DFT results

crystal  space group  case  method  remark  result  experiment
LaGdCuO4  I4mm  biaxially strained by +0.75% in the (001) plane  GGA-PBE  -  perpendicular strain ε_⊥ along the (001) normal -0.408 %  -
In2Ga5AlN8  P3m1  biaxially strained by +0.8% in the (0001) plane  PET-OMAD-S (machine-learned potential)  -  volume 12.4 Å³ per atom  -
CsRbPt3S4  Cmmm  -  r2SCAN meta-GGA  -  hole eff. mass (directional harmonic avg.) 1.251 m₀; energy difference ΔE with respect to the Fmm2 ordered configuration 0.053 meV per atom  -
LaYAl2O6  P4/mmm  -  DFT-LDA  -  computed E_g (direct) 3.454 eV  -
InGaP2  Pmn21  +4.5% shear strain between [001] and [100]  PET-OMAD-S+D3(BJ) (machine-learned potential)  -  E(ε) − E(0) 4.213 meV per atom; τ 1.346 GPa  -
B2 LaMg  Pm-3m  -  GGA-PBEsol  without LO-TO splitting  highest phonon wavenumber at q = 0 (without LO–TO splitting) 204 cm^-1  -
Sr2ScBiO6  P4/mmm  -  SevenNet-0 (machine-learned potential)  -  elastic stiffness coefficient c44 26.10 GPa; Voigt-Reuss-Hill Poisson ratio ν_VRH 0.304; longitudinal sound velocity v_l (polycrystalline) 5.604 km s⁻¹; polycrystalline transverse sound velocity 2.975 km s⁻¹; Debye characteristic temperature from elastic data 403.8 K  -
Li3Hg  Fm-3m  biaxially strained by -0.8% in the (110) plane  GGA-PBEsol  -  volume 16.9 Å³ per atom  unstrained Li3Hg (Fm-3m): volume 17.65 Å³/atom (diffraction)
indium monoselenide (InSe)  -  2D sheet, biaxial in-plane strain ε = +1%  GGA-PBE  -  electron affinity (EA) 4.66 eV  -
Ca2TiGeN4  I-4  biaxially strained by -2% in the (001) plane  GGA-PBEsol  -  volume 13.8 Å³ per atom  -
AgMg2GaSe4  Pmn21  +3.6% biaxial strain parallel to (010), zero out-of-plane strain  GGA-PBEsol  -  hole eff. mass (directional harmonic avg.) 0.400 m₀; E(ε) − E(0) 22.33 meV per atom; direction-averaged in-plane stress σ_ip (positive for tension) 3.725 GPa  -
orthorhombic tridymite (silica)  C2221  uniaxial strain ε = +1.5% along [010]  GGA-PBEsol  doubtful  unit-cell edge length c 8.295 Å; average transverse strain -0.084 %  SiO2 (C2221): a = 5.034, b = 8.755, c = 8.212 Å (diffraction, on the paper's own axes)
Ag3Cu2CoSn2  R3m  -  MACE-MPA-0 (machine-learned potential)  -  volume 16.9 Å³ per atom  -
hexagonal close-packed lithium  -  biaxially strained by +1.2% in the (11-20) plane  GGA-PBEsol  -  min. optical phonon freq. at Γ (imag. as negative) 114.4 cm^-1  -
Nb2CAs MAX phase  P63/mmc  +2.4% biaxial strain in the (0001) plane, other dimensions held  r2SCAN+rVV10  -  computed bandgap energy 0.00 eV  unstrained Nb2CAs (MAX phase, P63/mmc): band gap 0 eV (a metal, no gap)
matlockite-type BaFCl  P4/nmm  -  GGA-PBEsol  -  unit-cell parameter a 4.358 Å; unit-cell edge length c 7.188 Å; calculated density 4.664 g/cc; nearest-neighbor distance averaged over all atoms 2.815 Å  a = 4.391 Å (PbFCl type), density 4.51 g/cm³ (tetragonal, 291 K)
Co3Cu3Cd2N2  P-4m2  biaxially strained by +1.6% in the (001) plane  GGA-PBEsol  -  total magnetic moment per atom 0.19 μ_B/atom  -
Ni2GaAs  Pmc21  +1.5% shear strain between [010] and [001]  GGA-PBE  -  DOS within ~0.2 eV of E_F 0.375 states/eV per atom; E(ε) − E(0) 0.875 meV per atom; τ 1.367 GPa  -
silver copper sulfide (AgCuS)  P4/nmm  -  GGA-PBEsol  doubtful  DOS within ~0.2 eV of E_F 0.086 states/eV per atom  -
ZrIr3B2  P6/mmm  -  GGA-PBE  -  calculated density 14.56 g/cc; nearest-neighbor distance averaged over all atoms 2.347 Å; unit-cell parameter a 5.421 Å; unit-cell edge length c 3.089 Å; average nearest-neighbor distance at the 4-coordinate Ir site 2.199 Å  -
RbCuO  I4/mmm  -  PBE+D3(BJ)  doubtful: it includes the strain energy of another functional's geometry  E_form -0.93 eV per atom  -
SiC  P3m1  at 3 GPa  GGA-PBE  -  unit-cell parameter a 3.079 Å; unit-cell edge length c 12.60 Å; calculated density 3.218 g/cc; nearest-neighbor distance averaged over all atoms 1.886 Å; distance from silicon to the closest atom in its first coordination shell 1.885 Å; maximum distance from Si to its first-shell neighbors 1.894 Å  SiC (4H, P63mc) at ambient pressure: density 3.16 g/cm³
4H-germanium  -  biaxially strained by -1.5% in the (10-10) plane  r2SCAN meta-GGA  -  min. optical phonon freq. at Γ (imag. as negative) 49.80 cm^-1  -
MnCrGa2  Fm-3m  +2.25% shear strain between [110] and [001]  DFT-LDA  -  nearest-neighbor distance averaged over all atoms 2.500 Å; distance from chromium to the closest atom in its first coordination shell 2.503 Å; maximum distance from Cr to its first-shell neighbors 2.552 Å  -
GeSnO2  P4mm  -  rev-vdW-DF2  -  hole eff. mass (directional harmonic avg.) 1.130 m₀  -
HfZrSn2Se8  -  2D sheet, uniaxial strain ε_yy = -1.2%, y in-plane and ⊥ shortest lattice vector  vdW-DF2  -  computed bandgap energy 0.00 eV  -
Ag3AuI4  P3m1  -1.5% biaxial strain in the (0001) plane, other dimensions held  PBE+D3(BJ)  -  nearest-neighbor distance averaged over all atoms 2.860 Å; distance from silver to the closest atom in its first coordination shell 2.855 Å; maximum distance from Ag to its first-shell neighbors 2.925 Å  -
cubic zinc blende aluminum nitride  -  with the lattice vectors of GaN  GGA-PBEsol  -  average electronic part of the relative permittivity 4.816  unstrained AlN (zinc blende, F-43m): electronic permittivity 4.2
ScB2P3  Cmcm  -  GGA-PBEsol  -  volume 13.8 Å³ per atom  -
TlIn  Fd-3m  -  GGA-PBE  -  DOS within ~0.4 eV of E_F 0.538 states/eV per atom; energy difference ΔE with respect to the R-3m ordered configuration 0.106 meV per atom  -
InGa2Al3N6  Cm  uniaxially strained by +3% along [100], zero transverse strain  GGA-PBEsol  -  conduction-band effective mass 0.22 m₀  -
wurtzite beryllium selenide  -  biaxially strained by -1.5% in the (0001) plane  HSE06@PBE  -  computed E_g (direct) 5.228 eV  unstrained BeSe (zincblende, F-43m): smallest direct gap 5.5 eV (direct gap at zone centre)